Simulation summary

Calculations on cubic Li₅Mg₂Cu₄Ge₄ (F4̄3m) with r²SCAN+rVV10 yield a shear modulus μ of 49 GPa and an E-modulus of 119 GPa.

With r²SCAN+U, we obtain for KFePtO4 (P-1) a max. atomic moment of 3.96 μ_B, a saturation magnetic polarisation Js of 0.00 T and an energy by which FM order is favored over the best competing order of -1 meV per magnetic atom.

With Boltzmann transport at a constant relaxation time (r²SCAN's bands fitted to HSE06's, with spin-orbit coupling), we obtain for tetragonal Zn₂AuInSn₂Te₈ (P4̄) (temperature: 600, bands: hse06, doping: 19) a S (ne = 10¹⁹ cm⁻³, T = 600 K, constant τ) of -376 μV K⁻¹, an electron conductivity effective mass at 600 K and a carrier concentration of 10¹⁹ cm⁻³ of 0.46 m_e, a complexity factor at 600 K under 10¹⁹ cm⁻³ electron doping of 2.9, an n-type PF_max (600 K, τ = 10 fs) of 23.6 μW/(cm K²), a peak thermoelectric power factor (PF) for electrons along the most favorable axis at 600 K with a constant relaxation time of 10 fs of 34.8 μW/(cm K²) and a thermoelectric power factor (PF) anisotropy ratio, best/worst axis, with electron doping optimized for the best axis (T = 600 K) of 16.6.

Calculations on rhombohedral MgCdSe₄ (R3̄) with r²SCAN+rVV10 yield a volumetric mass density of 5.37 g cm⁻³ and an E_coh of 3.06 eV/atom.

With Boltzmann equation in r²SCAN+U, we obtain for trigonal NiAu₃O₆ (P3₁21) (temperature: 300, grain: 50) (remark: without scattering by spins) a r2SCAN+U BTE lattice thermal conductivity κ_lat at room temperature, averaged over x, y and z of 15.35 W/m·K, a r2SCAN+U BTE phonon thermal conductivity κph in the direction of poorest heat conduction at room temperature of 14.89 W/m·K, a ratio of maximum to minimum directional lattice thermal conductivity at room temperature from the Boltzmann transport equation with r2SCAN+U of 1.05 and a r2SCAN+U direction-averaged lattice thermal conductivity κL for 50 nm grains at room temperature of 5.9 W/m·K.

Calculations on monoclinic BaLa₃SbSi₃O₁₃ (P2₁) with r2SCAN yield a ΔEf of -3.21 eV/atom.

With HSE06, we obtain for CaFe2O4-type CaCo₂O₄ (temperature: 300) a BTE-predicted c-direction phonon thermal conductivity κph at room temperature in HSE06 of 19.24 W/m·K.

Calculations on BeSiS3 (C2221) with r2SCAN yield a bulk modulus B0 of 58 GPa.

Calculations on rhombohedral K₄Sn₃Nb₈O₂₄ (R3m) with r2SCAN yield a transport spin polarisation Pt (negative for minority spin) of 0.00 %, a smallest unscreened plasma frequency for any polarisation direction of 2.35 eV, a ħω_p (largest principal component) of 2.36 eV, a resistivity × mean free path (ρλ) of 33.6 10⁻¹⁶ Ω m², a ρ0λ along the optimal transport axis of 33.5 10⁻¹⁶ Ω m² and a product of bulk resistivity and mean free path along the least favourable axis of 33.8 10⁻¹⁶ Ω m².

Calculations on InIrS3 (I41/amd) with HSE06 yield a calculated Eg of 1.66 eV.

Calculations on orthorhombic Pb₃Bi₂Te₆ (Cmcm) with HSE06 (remark: without spin-orbit coupling) yield a calculated Eg of 0.79 eV.

Calculations on rhombohedral ScOF (R3̄m) with r2SCAN yield a ΔEf of -4.00 eV/atom.

Calculations on Ga2Te5 (I4/m) with HSE06+D3 yield a calculated Eg of 1.28 eV. When Ga2Te5 (I4/m) is measured, the smallest direct gap is 1.36 eV (film, optical absorption corrected for scattering).

With r²SCAN+rVV10, we obtain for tetragonal HgGeSb₂ (I4̄2d) a shear modulus μ of 24 GPa and an E-modulus of 61 GPa.

With PBEsol, we obtain for the tetragonal HfBeGa₂(111) surface (P4/mmm) an E_surf of 1.65 J/m2.

Calculations on cubic HgCdIn₄Se₈ (F4̄3m) (temperature: 300) with r2SCAN yield a κph ∥ c (300 K, BTE, r2SCAN) of 1.37 W/m·K.

Calculations on monoclinic La₅Mo₂O₁₂ (C2) with r²SCAN+U yield a max. atomic moment of 1.04 μ_B and a saturation magnetic polarisation Js of 0.00 T.

With r2SCAN, we obtain for rhombohedral Sc₃Al₅O₁₂ (R3) (temperature: 300) a largest principal value of the r2SCAN BTE lattice thermal conductivity tensor at room temperature of 12.08 W/m·K, an average LTC at room temperature excluding isotope scattering, from r2SCAN Boltzmann transport calculations of 11.64 W/m·K, a four-phonon scattering fraction for heat-carrying modes at room temperature from the Boltzmann transport equation with r2SCAN of 2.2 %, a phonon mean free path at 50% cumulative lattice thermal conductivity at room temperature (BTE, r2SCAN) of 67.8 nm, a κL along a at room temperature (BTE, r2SCAN) of 11.42 W/m·K and a phonon thermal conductivity along b at room temperature from r²SCAN Boltzmann transport calculations of 11.42 W/m·K.

With r²SCAN+rVV10, we obtain for tetragonal CsInTe₂ (I4/mcm) a ΔEf of -0.92 eV/atom.

Calculations on cubic HgSiF₆ (Fm3̄m) with r2SCAN yield a volumetric mass density of 4.52 g cm⁻³, an energy relative to competing phases of 50 meV/atom and an E_coh of 3.96 eV/atom.

With PBEsol, we obtain for Li2DyRhPt2 (P-3m1) a ΔEf of -0.58 eV/atom.

Calculations on triclinic Hg₃V₂O₆ (P1̄) (carriers: electrons) with HSE06 yield a HSE06 minimum same-k energy spacing from the lowest conduction band to the next near the conduction band minimum (up to 5 eV) of 0.07 eV.

With Boltzmann equation in r²SCAN+rVV10, we obtain for WMoS4 (Pmma) (temperature: 300) a direction-averaged lattice thermal conductivity κL at room temperature from dispersion-corrected r2SCAN of 59.8 W/m·K, a lattice contribution to the thermal conductivity along the least conducting axis at room temperature, calculated by solving the BTE with the r²SCAN functional of 3.09 W/m·K, a max/min LTC anisotropy at room temperature (DFT-r2SCAN + BTE) of 32.94, a mean fractional phonon linewidth at room temperature from r²SCAN Boltzmann transport calculations of 0.17 % and a fraction of the phonon thermal conductivity carried by interband tunneling at room temperature (r2SCAN BTE) of 0.08 %.

With HSE06, we obtain for Ca2Zr7O16 (P-1) a calculated min. direct gap of 5.45 eV and a calculated Eg (with SOC) of 5.32 eV.